Calculated properties

formula, symmetry, system, functional, remark, volume [Å³ per atom], observed
hexagonal U2NiZnSn2, "P-6m2, No. 187", -, r²SCAN, doubtful, 20, -
tetragonal Ba3In2O6, "I4/mmm, No. 139", -, PBEsol, -, 17, volume 17.29 Å³/atom (diffraction)
CoNi4Al5, P3m1, -2.4% biaxial strain in the (0001) plane, LDA, -, 12, -
hexagonal MgIn2P2, "P6_3/mmc, No. 194", -, PBEsol, -, 22, -
hexagonal Hf3Pd2Al3, "P-62m, No. 189", -, PBEsol, -, 18, -
AgYF4, P4/mmm, -, LAK, -, 14, -
triclinic C10HgMn2O10, "P-1, No. 2", -, r²SCAN+rVV10, -, 15, volume 16.19 Å³/atom (diffraction)
hexagonal Rh5Pt, "P-62m, No. 189", -, r²SCAN+SOC, -, 14, -
orthorhombic In7AlSb8, "Pmm2, No. 25", -3% strain applied along the [001] axis, PBEsol, -, 26, -
triclinic lithium tin trichloride, "P1, No. 1", -, MACE-MPA-0 (machine-learned potential), -, 30, -
PtNiCu2Al6, P3m1, -, GAM, -, 15, -
MnIn2, P4/mmm, -, r²SCAN, -, 23, -
cubic gallium antimonide, "Pa-3, No. 205", -1.6% equibiaxial strain in (111), r²SCAN, -, 26, -
KSmO2, R-3m, -, PBEsol, -, 17, -
cubic Na2LaRuO6, "Fm-3m, No. 225", -, SCAN, -, 15, -
orthorhombic selenium, "C222_1, No. 20", -, BEEF-vdW, doubtful: it relaxed to a cell whose proportions differ from the given one's by over 8%, 38, "Se (P21/c): volume 29.81 Å³/atom (299 K, diffraction)"